Computed values

| formula | space group | case | expt. | method | remark | result |
|---|---|---|---|---|---|---|
| 6R-TaS2 | No. 160 | scheme: MBD-FI, parts: layers | - | HSE06 without dispersion (on r2SCAN+rVV10's structures) | - | exfoliation energy in HSE06 without a dispersion term -0.5 meV/Å² |
| LaPr2BiO4I4 | No. 99 | - | - | HSE | 4f levels left out | calculated least direct gap 3.88 eV; calculated band gap with spin-orbit coupling 3.03 eV |
| CaYZnSbO6 | No. 7 | H interstitial | - | the study of a defect in DD-RSH-CAM (with r2SCAN+rVV10's lattice and size correction) | - | formation energy of interstitial H⁺ at the valence-band top, from H2 gas, by DD-RSH-CAM -2.94 eV |
| TiSn4O10 | No. 2 | - | - | HSE | - | formation energy -1.97 eV per atom |
| Ta2Ru4SnGe | No. 164 | (10-13) surface plane | - | r²SCAN | - | surface energy 1.81 J/m² |
| ilmenite-type MnSnO3 | No. 148 | element: Mn | - | PBEsol+U+V (U and V by linear response) | - | largest moment of an atom by PBEsol+U+V 4.21 μB |
| TlCuMg23Cd7S32 | Cm | (100) surface | - | r²SCAN | - | surface energy 0.62 J/m² |
| Sc2Zr5GeSe14 | No. 1 | - | - | r²SCAN | - | magnetic moment 0.00 μB per atom |
| CaCdZnAs2 | No. 156 | - | - | r²SCAN | - | density 5.39 g/cm³; energy above competing phases 36 meV/atom; cohesive energy 2.81 eV/atom |
| Ca3Cd2O5 | No. 166 | substitutional F impurity at the O site | - | a hydrogen-like model (on r2SCAN+rVV10's band mass) | a hydrogen-like estimate | F's donor level below the conduction-band bottom, by HSE06 0.03 eV; defect's deepest level by HSE06, from the nearer band edge 0.03 eV |
| In2TeO5 | No. 62 | (001) surface plane | - | r²SCAN | - | surface energy 0.61 J/m² |
| AgInSe2 | R-3m | - | AgInSe2 (I-42d): volume 27.00 Å³/atom (diffraction) | r²SCAN | - | volume 22.6 Å³ per atom |
| ordered In0.8Al0.2N | No. 82 | - | - | r²SCAN | - | bulk modulus 153 GPa |
| KCa6O6(O2) | No. 129 | - | - | r2SCAN+U | the magnetic order is undecided | largest atomic moment 0.32 μB; magnetisation 0.06 T; size of the spin polarisation at Fermi level 93 %; lead of parallel spins over the best other order 0.0 meV per magnetic atom |
| KGaO2 | No. 122 | face: (0 0 1) | - | a learned potential, on slabs that it relaxed and DFT didn't | - | mean surface energy of the equilibrium shape, from slabs that a learned potential relaxed and DFT didn't 1.15 J/m²; share of the equilibrium shape on its main form of face, from slabs that a learned potential relaxed and DFT didn't 49 %; flatness of the equilibrium shape, from slabs that a learned potential relaxed and DFT didn't 1; elongation of the equilibrium shape, from slabs that a learned potential relaxed and DFT didn't 1.09; sphericity of the equilibrium shape, from slabs that a learned potential relaxed and DFT didn't 0.95; share of the equilibrium shape on {001}, from slabs that a learned potential relaxed and DFT didn't 5 % |
| KBi3O5 | No. 7 | - | - | HSE | - | calculated band gap 2.96 eV |
| Pr2NiSb2 | No. 122 | - | - | r2SCAN+rVV10 | - | density 7.18 g/cm³; energy above competing phases 18 meV/atom; states at Fermi level 0.15 per eV per atom |
| Os3IrSi4 | R3 | - | - | r²SCAN | the magnetic order is undecided | magnetic moment 0.11 μB per atom |
| Cs2Sr2Nb3O10 | No. 139 | - | - | r2SCAN+rVV10 | - | calculated band gap 0.00 eV |
| Fe6GaSb3 | No. 123 | - | - | r²SCAN | - | calculated band gap 0.00 eV |
| Zr3AgHg2 | No. 65 | - | - | r²SCAN | - | formation energy -0.18 eV per atom |
| enargite-type Cu3PSe4 | - | - | volume 20.39 Å³/atom (diffraction) | HSE | - | volume 20.8 Å³ per atom |
| Sc3Hf2TiC4 | No. 156 | - | - | r²SCAN | - | calculated band gap 0.00 eV |
| K3AgSn3Se8 | No. 125 | - | - | r2SCAN+rVV10 | - | magnetic moment 0.00 μB per atom |